Formula, Space group, Case, Method, Remark, Result, experiment
Fe2CoNiB2, Fmm2, "(110) surface, 7.0 Å film", DFT (LDA), -, ⟨dNN⟩ 2.012 Å; distance between the top and bottom atomic planes of the slab 6.244 Å; separation of the closest pair of atoms 1.915 Å, -
B31 nickel monosilicide, -, "(100) surface plane, t_film = 10.3 Å", DFT-PBE, -, surface energy γ 2.08 J/m², -
hexagonal intermetallic La5Pb3, #193, "Sb replacing Pb, 1/12 substitution", DFT-PBE, -, ΔE_sub -1.15 eV, -
FeS2 (iron(II) disulfide), -, "(001)-oriented slab, ~8 Å thick", DFT-PBE, -, computed minimum direct band gap 0.647 eV, -
half-Heusler CoZrSb, #216, "(110) surface plane, t_film = 4.3 Å", MACE-MPA-0 (machine-learned potential), -, surface energy γ 1.50 J/m², -
fluorite-type Al2Cu, Fm-3m, "(111) surface, 13.2 Å film", DFT-r2SCAN, -, work function Φ 4.27 eV, -
YScSi2O7, C2, "Sb substituting for Si, 1 in 6", DFT-r2SCAN, -, total magnetic moment per cell 1 μB; highest spin magnetic moment among all atomic sites 0.223 μB, -
moncheite (platinum ditelluride), -, "neutral Te interstitial, 27-site supercell", DFT-PBEsol, -, electronic density of states near the Fermi level (within about 0.4 eV) 0.452 states/eV per atom, -
orthorhombic PdSi (palladium monosilicide), #59, "(001) surface plane, t_film = 20.0 Å", PET-OMAD-S (machine-learned potential), -, surface energy γ 1.21 J/m², -
rhombohedral SiSn, #166, "Al replacing Sn, 25% Al doping", DFT (LDA), -, electronic density of states near the Fermi level (within about 0.4 eV) 0.239 states/eV per atom, -
hexagonal intermetallic Ru3Ga, #194, "(0001) surface plane, t_film = 4.3 Å", LDA (VWN), -, electronic density of states near the Fermi level (within about 0.2 eV) 1.162 states/eV per atom, -
Sn2Si3GeN8, Pm, "Sb substituting for Sn (site 1 of 2), 1 in 4", DFT-PBEsol, "doubtful: the moment doesn't fit the electron count, so bands are partly filled on this k-mesh", total magnetic moment per cell 0.875 μB; highest spin magnetic moment among all atomic sites 0.175 μB, -
Bi2Sb2STe5, Pm, "sheet, 1 layer", PBE+D3(BJ), -, ⟨dNN⟩ 2.930 Å; z_max − z_min of the atomic positions 7.570 Å; length of lattice vector a 4.242 Å; lattice parameter b 7.338 Å, -
monoclinic NbSnS4 (niobium tin sulfide), #12, "isolated sheet, number of layers: 1", PET-OMAD-S (machine-learned potential), doubtful: it includes the strain energy of another functional's geometry, E_f -0.69 eV per atom, -
Th2S3-type titanium(III) oxide, -, -, AM05, doubtful: it includes the strain energy of another functional's geometry, E_f -3.03 eV per atom, "Ti2O3 (R-3c): formation enthalpy = -1521 kJ/mol (298 K, Kubaschewski thermochemical tables)"
low cristobalite (silica), -, "(001) surface plane, t_film = 5.3 Å", DFT-HSE06, -, computed minimum direct band gap 5.131 eV, "bulk SiO2 (P42/mnm): optical gap = 8.75 eV (single crystal, 290 K, optical absorption threshold)"
orthorhombic WMoN2 (tungsten molybdenum nitride), #25, "neutral Mo-on-W antisite defect, 32-atom simulation cell, with respect to the elemental phases", PET-MAD-S 1.6 (machine-learned potential), -, formation energy -0.50 eV, -
monoclinic CdFeCl4 (cadmium iron chloride), #12, "isolated sheet, 2-layer stack", DFT-PBE, -, magnetization M 0.67 μB per atom, -
trigonal GaInNAs, #156, "(11-20) surface plane, t_film = 7.5 Å", DFT (LDA), -, ionisation energy 5.23 eV, -
In2Ga4Sb3As3, P3m1, "neutral As-on-Sb antisite (site 2 of 3), 36-atom cell", DFT-PBE, -, mean outward NN displacement Δr around the defect -0.142 Å; largest displacement of a host atom 0.173 Å, -
tetragonal LiZnPS4 (lithium zinc thiophosphate), #82, "Sn replacing P, 1/5 substitution", DFT-r2SCAN, -, total magnetic moment per cell 0.911 μB; highest spin magnetic moment among all atomic sites 0.072 μB, -
rhombohedral Ti2Zr2CN3, #166, "F replacing N (next to 3 Ti and 3 Zr), 1/12 substitution", DFT-PBEsol, -, ΔE_sub -0.17 eV, -
ZrNb2, Fmmm, "(010) surface, 19.7 Å film", DFT-PBE, -, surface energy γ 1.72 J/m², -
tetragonal intermetallic In2AgSn, #123, "(110) surface plane, t_film = 9.4 Å", DFT-PBE, -, surface energy γ 0.39 J/m², -
rhombohedral GeTiO3, #148, -, WC, -, computed band gap 1.13 eV, -
BSb (boron antimonide), -, "Ge replacing B in a sheet, 1/16 substitution", DFT-PBEsol, -, "length of lattice vector a 3.720 Å; z_max − z_min of the atomic positions 1.617 Å; ⟨dNN⟩ (dopant site, 3-fold coordination) 2.645 Å; relative change in area per atom 0.437 %", -
orthorhombic HfWO5 (hafnium tungsten oxide), #26, -, DFT-r2SCAN, -, V/N 16.7 Å³ per atom, -
orthorhombic Pb2Cs2Cl3I3, #47, -, MACE-MPA-0 (machine-learned potential), -, E_f -1.40 eV per atom, -
Ag, C2/m, -, DFT-PBE, -, length of lattice vector a 4.116 Å; lattice parameter b 4.174 Å; c lattice constant 2.909 Å; angle β between the conventional lattice vectors a and c 134.5 °, -
monoclinic TaMoS4 (tantalum molybdenum sulfide), #12, "isolated sheet, number of layers: 1", rev-vdW-DF2, -, work function Φ 6.13 eV, -
orthorhombic intermetallic CrFe2, #69, "(001) surface plane, t_film = 17.8 Å", DFT-PBEsol, not the ground state, work function Φ 4.82 eV, -
orthorhombic IrNiGe2 (iridium nickel germanide), #31, -, DFT-PBE, -, electronic density of states near the Fermi level (within about 0.2 eV) 0.195 states/eV per atom, -